DFT results

compound & space group & method & remark & formation enthalpy [eV per atom] & experiment \\
\hline
NbRuRhCu & #99 & r²SCAN & - & -0.26 & - \\
Cs2SnBr4Cl2 & #139 & SCAN & doubtful: it includes the strain energy of another functional's geometry & -1.62 & - \\
CaCAs2 & #166 & AM05 & - & 0.30 & - \\
NiAs-type LaI & - & DFT-LDA & - & -1.47 & - \\
Ta2VB6 & #166 & PET-OMAD-S (machine-learned potential) & - & -0.73 & - \\
In2AlNAs2 & I-4m2 & PET-MAD-S 1.6 (machine-learned potential) & - & -0.24 & - \\
wurtzite BP & - & PBE+D3 & - & -0.49 & BP (F-43m): formation enthalpy = -115.5 kJ/mol (298 K, fluorine combustion calorimetry) \\
AlB2-type TiB2 & - & r²SCAN & - & -1.12 & formation enthalpy = -324.1 kJ/mol (hexagonal) \\
NaCl-type HfC & - & WC & - & -1.08 & formation enthalpy = -219 kJ/mol, or -1.13 eV/atom (NaCl type) \\
Zr2NbCN2 & P-3m1 & SevenNet-0 (machine-learned potential) & - & -1.21 & - \\
Sc2InAlN4 & #160 & GGA-PBEsol & - & -1.28 & - \\
TiTaNb2 & #99 & GGA-PBE & - & 0.04 & - \\
NbWCN & P3m1 & SevenNet-0 (machine-learned potential) & - & -0.24 & - \\
WMoN2 & #187 & RPBE & - & -0.06 & - \\
Mg2TeSe & #8 & DFT-LDA & - & -1.02 & - \\
YMgGe & #194 & PET-OMat-S (machine-learned potential) & - & -0.54 & - \\
BeCdSSe & #156 & optB86b-vdW & - & -0.65 & - \\
TiTaC2 & #141 & GGA-PBEsol & - & -0.87 & - \\
Ni3Cu3Sn2 & P-6m2 & MACE-MPA-0 (machine-learned potential) & - & -0.10 & - \\
AlB2-type YB2 & #191 & GGA-PBEsol & - & -0.63 & - \\
SrAlGe & #187 & GGA-PBEsol & - & -0.50 & - \\
ZrTi2NbN4 & #99 & GGA-PBE & - & -1.53 & - \\
LaIn3 & Pm-3m & r2SCAN+rVV10 & doubtful: it includes the strain energy of another functional's geometry & -0.60 & formation enthalpy = -49.94 kcal/mol (AuCu3 type, 298 K, DTA) \\
Li2AlGaTe4 & #82 & optB88-vdW & doubtful: it includes the strain energy of another functional's geometry & -0.78 & - \\
OsSe2 & P42/mnm & r²SCAN & doubtful: it includes the strain energy of another functional's geometry & -0.05 & OsSe2 (Pa-3): formation enthalpy = -136 kJ/mol (powder, 298 K, torsion effusion decomposition pressures) \\
Ti2Li & P63/mmc & GGA-PBE & doubtful: it includes the strain energy of another functional's geometry & 0.40 & - \\
Ti2TaAl5 & P4/mmm & GGA-PBEsol & - & -0.36 & - \\
NaTlO2 & #166 & DFT-LDA & - & -1.33 & - \\
D022 TaAl3 & #139 & DFT-LDA & - & -0.33 & formation enthalpy = -95.3 kJ/mol (298 K, Knudsen effusion mass spectrometry) \\
Fe3Ag & #221 & MACE-MPA-0 (machine-learned potential) & - & 0.34 & - \\
BaSrMo2O8 & #82 & GGA-PBEsol & - & -2.63 & - \\
TaGaN2 & #156 & DFT-LDA & doubtful: it includes the strain energy of another functional's geometry & -0.73 & - \\